First-principles data

According to r2SCAN+U, CoGeF8 (space group P21/c) has an energy of formation of -2.13 eV/atom.
According to r2SCAN+rVV10, BC2N (space group Pm) has a theoretical band gap of a free layer of 1.76 eV.
According to DFT-r2SCAN, NaPN2 (space group R-3m) has a bulk modulus of 178 GPa.
At the DFT-HSE06 level, β-sodium hexahydroaluminate (space group Fm-3m) shows an energy of formation of -0.18 eV/atom. As measured, Na3AlH6 (P21/c) has a formation enthalpy of -238 kJ/mol.
According to DFT-r2SCAN, Be3BN3 (space group R3c) has a net moment of 0.00 μB/atom.
At the DFT-HSE06 level, AlCuLi2P2 (space group P-4m2) shows a theoretical band gap of 1.40 eV.
According to DD-r2SCANH with spin-orbit coupling, Ag2TeS3 (space group Cc) has a theoretical band gap of 1.94 eV.
According to DFT-r2SCAN, CoNi2Se4 (space group Fd-3m) has a largest atomic moment of 1.92 μB, a magnetisation of 0.05 T and a size of the spin polarisation at Fermi level of 47 %.
According to DFT-r2SCAN, OsLiO2F2 (space group I41md) has an energy of formation of -2.01 eV/atom.
According to r2SCAN+U, VClF2 (space group P42/mnm) has a largest atomic moment of 1.53 μB, a magnetisation of 0.39 T and a lead of parallel spins over the best other order of 3.7 meV per magnetic atom.
According to DFT-r2SCAN, V3W2Os3 (space group R-3m) has an energy of formation of -0.17 eV/atom.
According to DFT-r2SCAN, Pb3Ca5 (space group P63/mcm) has a density of 5.14 g/cm³, an energy above competing phases of 25 meV/atom, a cohesive energy of 3.04 eV/atom and a states at Fermi level of 0.73 per eV per atom.